DFT results

At the r2SCAN level, Y2C3N6 (space group R-3c) (+3.6% biaxial strain in the (0001) plane) shows a volume of 17 Å³ per atom. At the PBE level, Nd3Fe3Ge7 (space group Amm2) shows a formation energy of -0.5 eV per atom. At the r2SCAN level, LiScPdGe (space group P-43m) (-0.5% biaxial strain in the (111) plane) shows a volume of 16 Å³ per atom. At the PBEsol level, Ni₆TaSi (space group P4/mmm) shows a volume of 11 Å³ per atom. At the OFR2 level, Nb2WCo4Ag (space group Pmmm) (+1.5% uniaxial strain along [100]) shows a calculated band gap of 0.0 eV. According to vdW-DF3-opt1, Pb2ScBiO6 (space group Fm-3m) has a volume of 14 Å³ per atom. At the HSE06 level, PtTi₂SiGe (space group Immm) shows a calculated band gap of 0.0 eV. At the PBEsol level, GaB₅N₃P₃ (space group Cm) shows a formation energy of -0.3 eV per atom. According to PBEsol, NiMo₄Cr (space group P3m1) has a volume of 14 Å³ per atom. At the PBEsol level, BiAgRb₂Br₆ (space group Fm-3m) shows a volume of 35 Å³ per atom. At the r2SCAN level, FeLaMg₂Ba (space group P4/mmm) (atomic ordering with P4/mmm symmetry) shows a density of states within about 0.4 eV of the Fermi level of 0.818 states/eV per atom. According to LDA, Mg7In (space group P-6m2) has a volume of 22 Å³ per atom. At the r2SCAN-L level, In₂CoFe₄ (space group R-3m) shows a magnetic moment of 1.5 μB per atom. According to r2SCAN, Cr₂MoNbC₂ (space group Pm) has a density of 7.645 g/cm³, a mean distance to the nearest neighbour of 2.026 Å, a lattice constant a of 4.624 Å, a lattice constant b of 2.944 Å, a lattice constant c of 5.077 Å and a β of the conventional cell of 95.15 °. According to HSE06, Mn₅B₆ (space group Cmmm) (ferromagnetic) has a density of states within about 0.4 eV of the Fermi level of 0.240 states/eV per atom, a spin polarisation near the Fermi level of -9.54 % and a largest spin moment on one atom of 3.398 μB. At the PBEsol level, Ga₃In₃P₅As (space group P3m1) shows a bulk modulus of 71 GPa. According to HSE06, TiNaK₂OF₅ (space group I4mm) has a lattice constant a of 5.912 Å, a lattice constant c of 8.429 Å, a density of 2.932 g/cm³ and a mean distance to the nearest neighbour of 2.125 Å. At the r2SCAN+D3(BJ)-ATM level, Ti₃Zr₃CN₂ (space group P31m) shows a density of states within about 0.2 eV of the Fermi level of 0.643 states/eV per atom, a spin polarisation near the Fermi level of 15.81 % and a largest spin moment on one atom of 0.191 μB. According to optPBE-vdW, Hf2RuAl3 (space group P63/mmc) has a formation energy of -0.6 eV per atom. According to mBEEF, Ni₁₀WCr (space group Cm) (remark: doubtful: it includes the strain energy of another functional's geometry) has a formation energy of 0.1 eV per atom. According to PBEsol, IrKS₂ (space group P-3m1) has a volume of 20 Å³ per atom. According to r2SCAN, Cu₂Mg₂Si₃ (space group C2/m) has a mean distance from the Cu site to its 10 nearest neighbours of 2.637 Å. At the MACE-MPA-0 (machine-learned potential) level, bcc silver (pressure: 7.5 GPa) shows a volume of 17 Å³ per atom. In the lab, Ag (Fm-3m) at ambient pressure shows a volume of 16.87 Å³/atom (diffraction). At the r2SCAN level, Rh₅Ta (space group Cmmm) shows a formation energy of -0.4 eV per atom.